CrMn2Ru in Fm-3m, cubic; MACE-MPA-0 (machine-learned potential) (remark: without LO-TO splitting); ω_max(Γ): 204 1/cm
AlSiTe3 in C2/m, monoclinic, +0.5% equibiaxial strain in (001); r2SCAN+rVV10 (remark: without LO-TO splitting); ω_max(Γ): 502 1/cm
Ba2CuZnO4 in P4/mmm, tetragonal; r2SCAN (remark: without LO-TO splitting); ω_max(Γ): 772 1/cm
PbCdBr2I2 in C2/m, monoclinic, +3.38% shear deformation between [010] and [001]; LDA (remark: without LO-TO splitting); ω_max(Γ): 142 1/cm
InGa3Al2N6 in P3m1, trigonal; PET-OMat-S (machine-learned potential) (remark: without LO-TO splitting); ω_max(Γ): 768 1/cm
CoCuAu8 in Cmmm, orthorhombic; r2SCAN (remark: not the ground state; without LO-TO splitting); ω_max(Γ): 201 1/cm
Cd5ZnSe3Te3 in P3m1, trigonal; PET-MAD-S 1.6+D3(BJ) (machine-learned potential) (remark: without LO-TO splitting); ω_max(Γ): 221 1/cm
BaSr4N2Se2 in C2/m; PBEsol0 (remark: without LO-TO splitting); ω_max(Γ): 389 1/cm
FeCo2Ga in Fm-3m, +2.4% biaxial strain in the (001) plane, other dimensions held; PET-OMat-S (machine-learned potential) (remark: without LO-TO splitting); ω_max(Γ): 228 1/cm
Y4AsP2Se in P2/m, monoclinic, -1.5% equibiaxial strain in (001); PBEsol (remark: without LO-TO splitting); ω_max(Γ): 314 1/cm
Hf2WPd in P4/mmm, tetragonal, +4.5% strain applied along the [110] axis; HSE06 (remark: without LO-TO splitting); ω_max(Γ): 168 1/cm
Sc2RuNi in P4/mmm, tetragonal, at 5 gigapascals; PBEsol (remark: without LO-TO splitting); ω_max(Γ): 337 1/cm
Mg4NbBiN6 in Cm, monoclinic; PET-OMat-S+D3(BJ) (machine-learned potential) (remark: without LO-TO splitting); ω_max(Γ): 800 1/cm
TaMoS3Te in P3m1, trigonal; HSE06+D3(BJ) (remark: without LO-TO splitting); ω_max(Γ): 476 1/cm
Al3NPAs in Imm2, orthorhombic, -0.5% strain applied along the [010] axis; r2SCAN (remark: without LO-TO splitting); ω_max(Γ): 537 1/cm
Zr4S3SeTe4 in P3m1, trigonal; rVV10 (remark: without LO-TO splitting); ω_max(Γ): 280 1/cm
HfZrCB in P4/mmm, tetragonal; PBEsol (remark: without LO-TO splitting); ω_max(Γ): 588 1/cm
IrAsTe in P2_13, cubic; r2SCAN (remark: without LO-TO splitting); ω_max(Γ): 252 1/cm
famatinite Cu3SbS4 in I-42m, tetragonal; optB88-vdW (remark: without LO-TO splitting); ω_max(Γ): 288 1/cm [lab value: Cu3SbS4 (I-42m): highest zone-centre phonon 344 cm⁻¹ (film, Raman)]
Hf6NiSb2 in P-62m, hexagonal, in the Hf6NiGa2 lattice; PET-OMat-S (machine-learned potential) (remark: without LO-TO splitting); ω_max(Γ): 224 1/cm
PbZn4SeTe4 in R3m; HSE06 (remark: without LO-TO splitting); ω_max(Γ): 203 1/cm
GeSn6C in P3m1, trigonal; PBEsol (remark: without LO-TO splitting); ω_max(Γ): 509 1/cm
Li2HgTe2 in I4/mmm, tetragonal; MACE-MPA-0 (machine-learned potential) (remark: without LO-TO splitting); ω_max(Γ): 192 1/cm
CaZnSe2 in R-3m, rhombohedral; LDA (remark: without LO-TO splitting); ω_max(Γ): 225 1/cm
TiCrNiAl in F-43m, +2.4% uniaxial strain along [001], other dimensions held; MACE-MPA-0 (machine-learned potential) (remark: without LO-TO splitting); ω_max(Γ): 285 1/cm
BaGa2PbO6 in R-3, rhombohedral; MACE-MPA-0 (machine-learned potential) (remark: without LO-TO splitting); ω_max(Γ): 516 1/cm
Pb2GeSn in P3m1, trigonal; LDA (remark: without LO-TO splitting); ω_max(Γ): 188 1/cm
TiNbVW in F-43m, cubic; PBEsol (remark: without LO-TO splitting); ω_max(Γ): 242 1/cm
Zn5S4Te in I-4m2, tetragonal; PBEsol (remark: without LO-TO splitting); ω_max(Γ): 318 1/cm
Al3As2Sb in P3m1, trigonal, at 4 gigapascals; r2SCAN (remark: without LO-TO splitting); ω_max(Γ): 404 1/cm
Cd4Zn2SeS3Te2 in C2, monoclinic, ε_biax = -4.5% in the (001) plane, all other strains zero; HSE06 (remark: without LO-TO splitting); ω_max(Γ): 325 1/cm
Na3Ag3Sb2 in R-3m, +2% uniaxial strain along [0001], other dimensions held; r2SCAN (remark: without LO-TO splitting); ω_max(Γ): 215 1/cm